Computed values

Au4CuGa2Sr (10-10) surface (R-3m, #166), 5.1-Å-thick slab
functional: PBEsol
remark: doubtful
near-Fermi-level density of states (DOS, window half-width ≈ 0.2 eV): 0.450 states/eV per atom

KGaPo2 (I4/mcm)
functional: PBEsol
lowest zone-center optical phonon frequency (negative if imaginary): 40.15 cm^-1

Pd3Rh (I4/mmm, #139)
functional: PBEsol
V/N: 14.3 Å3/atom

GaIn3P2Sb2 (Amm2, #38)
functional: PBEsol
ΔE_f: -0.10 eV per atom

Ag2GaGeTe4 (I-4), Zn substituting for Ga, 1 in 4
functional: MACE-MPA-0 (machine-learned potential)
energy of substitution: -0.27 eV

AuBi2F12 (P-1, #2)
functional: LDA
near-Fermi-level density of states (DOS, window half-width ≈ 0.4 eV): 0.210 states/eV per atom

Cu3Sr5 (Fmmm, #69), Au_Cu (site 3 of 3), site fraction 1/12
functional: HSE06
near-Fermi-level density of states (DOS, window half-width ≈ 0.4 eV): 0.579 states/eV per atom

N2OTaY (Pmc21, #26)
functional: HISS+SOC
calculated E_g (direct): 4.299 eV
measured: N2OTaY (alloy, Pnma): band gap 2.1 eV (diffuse reflectance)